We ran DFT-r2SCAN on RhCdIn (Imma) and found that its calculated band-gap energy is 0.0 eV.
We ran optB88-vdW on Fr2ZnF5 (P4/mmm) (uniaxially strained by -2% along [110]) and found that its calculated band-gap energy is 0.0 eV.
When Sc3Al2N5 (R-3m) (+3% biaxial strain in the (0001) plane) is calculated with DFT-HSE06, the calculated band-gap energy is 1.5 eV.
When 2H-InAs (uniaxially strained by +1.6% along [0001]) is calculated with DFT-HSE06, the calculated band-gap energy is 0.3 eV. In experiments on InAs (wurtzite, P63mc), the band gap is 0.44 eV (nanostructure, 300 K, polarized photocurrent spectroscopy).
When NbCo2Cu (Fm-3m) (-0.75% biaxial strain in the (001) plane) is calculated with AM05, the calculated band-gap energy is 0.0 eV.
When Al3PAs2 (I-4m2) ((001)-plane biaxial strain: -1%) is calculated with DFT-r2SCAN, the calculated band-gap energy is 1.7 eV.
We ran DFT-r2SCAN on YAuAgGa (Imm2) and found that its calculated band-gap energy is 0.0 eV.
We ran DFT-r2SCAN on LaScPt2Zn (I-4m2) ((001)-plane biaxial strain: +1.5%) and found that its calculated band-gap energy is 0.0 eV.
When CaMgSeS (Amm2) (uniaxially strained by -1.2% along [010]) is calculated with TASK, the calculated band-gap energy is 4.1 eV.
When HfV2Ga4 (I4/mmm) is calculated with DFT-HSE06, the calculated band-gap energy is 0.0 eV. Experimentally, HfV2Ga4 (I4/mmm) has a band gap of 0 eV (a metal, no gap).
We ran DD-PBE0 on Li2ZnGeS2Se2 (C2) and found that its calculated band-gap energy is 3.1 eV.
When Pb5Ge2Si3 (Imm2) is calculated with DFT-r2SCAN, the calculated band-gap energy is 0.0 eV.
We ran OFR2 on Zr2CuAs4 (P-4m2) ((001)-plane biaxial strain: +0.75%) and found that its calculated band-gap energy is 0.0 eV.
When La2Au3Si (Pmm2) is calculated with DFT-HSE06, the calculated band-gap energy is 0.0 eV.
When ZnS (P6_3mc) is calculated with CAM-B3LYP, the calculated band-gap energy is 6.0 eV. When ZnS (β (cubic)) is measured, the band gap is 3.6 eV (direct).
When WTe2 (R3m) is calculated with DD-RSH-CAM, the calculated band-gap energy is 1.3 eV. Measurements on WTe2 (6-layer polytype, Pmn21) find a band gap of 0.03 eV (film, doped, 2 layers, 10 K, ARPES).